Simulation summary

At the PET-OMat-S (machine-learned potential) level, Heusler FeRu2Sn shows a volume per atom of 15 Å3/atom. Measurements on FeRu2Sn (Fm-3m) find a volume of 14.91 Å³/atom (diffraction). According to DFT-LDA, antiperovskite ClNa3O (-2% (001) biaxial strain) (remark: doubtful) has a min. optical phonon freq. at Γ (imag. as negative) of 66.54 cm-1. At the DFT (PBEsol) level, orthorhombic ordered Zr0.5Hf0.5O2 in Pnc2, #30 shows a volume per atom of 12 Å3/atom. According to PBE+D3(BJ), trigonal Se in P3_221, #154 (+1.6% uniaxial deformation along [11-20], cell otherwise fixed) has a mean nearest-neighbor separation of 2.444 angstrom, a shortest Se–neighbor distance in the first coordination shell of 2.444 angstrom and a maximum first-shell Se–neighbour separation r_max of 2.447 angstrom. According to PBE+D3(BJ), SbBr3 in C2/m has an average distance from the Sb site to its 6 nearest neighbors of 2.829 angstrom. At the DFT-LDA level, tetragonal AsNb in I4_1md, #109 shows a volume per atom of 17 Å3/atom. Measurements on it find a volume of 17.39 Å³/atom (diffraction). At the DFT (PBE) level, rhombohedral GeMgSSe in R3m, #160 shows a volume per atom of 21 Å3/atom. According to DFT (PBEsol), tetragonal Ba2CuO6Te in I4/mmm, #139 (+2% (110) biaxial strain) has a volume per atom of 14 Å3/atom. Experimentally, unstrained Ba2CuO6Te (I4/m) has a volume of 13.50 Å³/atom (diffraction). At the r2SCAN meta-GGA level, tetragonal Cu2HfSc in P4/mmm, #123 (uniaxial [100] strain of +1%) shows a min. optical phonon freq. at Γ (imag. as negative) of 105.7 cm-1. According to PET-OMAD-S (machine-learned potential), CoNiSi4 in R-3m (-1.6% biaxial strain in the (11-20) plane) has a strain energy per atom of 6.735 meV per atom and a mean in-plane stress σ_∥ (positive = tensile) of -5.306 GPa. According to SevenNet-0 (machine-learned potential), orthorhombic FeMg3O8Si2 in Pmc2_1, #26 (uniaxial [010] strain of +2.25%) has a strain energy per atom of 3.650 meV per atom and an applied uniaxial stress (σ > 0 for tension) of 4.803 GPa. According to DFT (PBEsol), monoclinic F6LuSc in P2/m, #10 (with the lattice vectors of YLuF6) (remark: without LO-TO splitting) has a top zone-centre optical mode of 465 cm-1. At the DFT (PBEsol) level, Ge2SiN4 in Cc (+3% biaxial strain in the (100) plane) shows a mean in-plane stress σ_∥ (positive = tensile) of 11.77 GPa. According to B3LYP, tetragonal In3PSb2 in I-4m2, #119 (+1% (001) biaxial strain) has a calculated energy gap of 0.3 eV. According to rVV10, trigonal GeIn2Sb2Te7 in P3m1, #156 (with the lattice vectors of GeBi2Sb2Te7) (remark: doubtful: the gap is so narrow that the bands may be crossed or inverted) has a calculated lowest direct band-gap energy E_dir of 0.496 eV. At the DFT (PBE) level, a sheet of ZrS2 (+4% uniaxial strain along a shortest lattice vector) shows a strain energy per atom of 12.84 meV per atom and a 2D uniaxial stress σ (positive in tension) of 2.589 N/m. At the MS2 level, trigonal AlLaO3 in P3m1, #156 (remark: doubtful: it includes the strain energy of another functional's geometry) shows a formation energy per atom of -2.8 eV per atom. When AlLaO3 (perovskite, R-3c) is measured, the formation enthalpy is -1801.6 kJ/mol (298 K). At the HSE06@PBE level, rhombohedral AlBiO3 in R-3c, #167 shows a calculated lowest direct band-gap energy E_dir of 3.688 eV. At the DFT (PBEsol) level, orthorhombic NiSi in Pmmn, #59 (+3.6% biaxial strain parallel to (010), zero out-of-plane strain) shows a min. optical phonon freq. at Γ (imag. as negative) of 160.4 cm-1. According to DFT (PBEsol), hexagonal BiNa3 in P6_3/mmc, #194 has a volume per atom of 29 Å3/atom. At the r2SCAN meta-GGA level, IrCuAl in P3m1 (at 9 GPa) shows an electronic DOS in a window of about ±0.2 eV centered on the Fermi energy of 0.402 states/eV per atom and a mean Fermi speed of 6.175 10⁵ m/s. According to DFT (PBE), monoclinic Ge3Ni3RuSi in Pm, #6 (-1.2% (001) biaxial strain) has an electronic DOS in a window of about ±0.2 eV centered on the Fermi energy of 0.276 states/eV per atom, a strain energy per atom of 3.228 meV per atom and a mean in-plane stress σ_∥ (positive = tensile) of -3.111 GPa. According to LDA+SOC, 1T-Se2Ti has an electronic DOS in a window of about ±0.2 eV centered on the Fermi energy of 0.326 states/eV per atom and a mean Fermi speed of 4.127 10⁵ m/s. At the r2SCAN meta-GGA level, orthorhombic CN2Nb2Ta in Imm2, #44 (-3% (001) biaxial strain) shows an electronic DOS in a window of about ±0.2 eV centered on the Fermi energy of 0.236 states/eV per atom, a strain energy per atom of 39.31 meV per atom and a mean in-plane stress σ_∥ (positive = tensile) of -19.96 GPa. According to rev-vdW-DF2, trigonal Bi2GeS7Sb2 in P3m1, #156 has a conduction-band effective mass of 0.21 m₀. According to DFT (PBE), orthorhombic Ga3In2Sb6Tl in Pmm2, #25 (remark: doubtful: it includes the strain energy of another functional's geometry) has a formation energy per atom of -0.1 eV per atom. At the MS2 level, trigonal SeTe2Zn3 in P-3m1, #164 (remark: doubtful: it includes the strain energy of another functional's geometry) shows a formation energy per atom of -0.2 eV per atom. At the PET-OMat-S (machine-learned potential) level, Mn2Fe2PdNi3 in P4mm shows a B_0 of 158 GPa. According to DFT (PBEsol), tetragonal NaNbO3 in P4/mbm, #127 (remark: doubtful) has a directional harmonic mean hole mass ⟨1/m_h*⟩⁻¹ of 1.633 m₀. According to SCAN, cubic In6IrO8Sn2 in Fm-3m, #225 (remark: doubtful: it includes the strain energy of another functional's geometry) has a formation energy per atom of -1.4 eV per atom. At the PET-OMat-S (machine-learned potential) level, KAgH2S2 in P-4m2 (at 8 GPa) shows a volume per atom of 15 Å3/atom. At the DFT (PBEsol) level, tetragonal Al2CoNi in P4/mmm, #123 shows a magnetization M of 0.1 μB/atom.